{"formula": "Pb4As3", "sg": "R-3m", "xc": "r2SCAN+rVV10", "mass per unit volume [g/cm3]": 8.91, "decomposition energy (negative if stable) [meV/atom]": 9, "cohesive energy (E_coh) [eV/atom]": 3.18, "N(E_F) [per eV per atom]": 0.30}
{"formula": "CaZnOS (calcium zinc oxysulfide)", "sg": "P6_3mc", "xc": "r2SCAN", "ΔH_f [eV/atom]": -2.1}
{"formula": "Na3Al(PO4)2", "sg": "P-4c2", "xc": "r2SCAN+rVV10", "ε(0)": 5}
{"formula": "Y2CI2", "sg": "P-3m1", "xc": "r2SCAN, of the electrons alone, at long wavelengths", "double refraction": 0.616, "optical index n": 2.769}
{"formula": "Mg2Sb", "sg": "F-43m", "xc": "r2SCAN", "optical transmission window width above the lowest-energy plasmon [eV]": 0.00, "width of the hyperbolic energy window [eV]": 0.00, "C* value in CIELAB colour space": 16, "L* colour parameter": 77, "a* value": -5, "yellowness (b*)": -15}
{"formula": "SbTeI", "sg": "Pnma", "xc": "HSE06+D3", "calculated smallest direct gap [eV]": 1.60, "mass per unit volume [g/cm3]": 6.38, "decomposition energy (negative if stable) [meV/atom]": -27, "experiment": "density = 5.96 g/cm³ (298 K, X-ray)"}
{"formula": "Bi2Sb2Te3", "sg": "R-3m", "case": "temperature: 300", "xc": "a constant relaxation time in r2SCAN with spin-orbit coupling", "undoped Seebeck coefficient at room temperature [μV/K]": 2}
{"formula": "CaIrIn5", "sg": "P4/mmm", "xc": "isotropic Eliashberg theory in PBEsol", "isotropic Eliashberg T_c [K]": 0.0}
{"formula": "baddeleyite-type niobium(V) oxynitride", "xc": "r2SCAN+rVV10", "average volume per atom [Å³ per atom]": 11, "experiment": "volume = 10.65 Å³/atom (diffraction)"}
{"formula": "PtZnGe", "sg": "P4_2/mmc", "xc": "PBEsol", "mass per unit volume [g/cm3]": 10.77, "N(E_F) [per eV per atom]": 0.37}
{"formula": "SrPd2H2", "sg": "I-4m2", "xc": "PBEsol", "average volume per atom [Å³ per atom]": 13}
{"formula": "Lu4C3", "sg": "I-43d", "xc": "r2SCAN", "ΔH_f [eV/atom]": -0.5}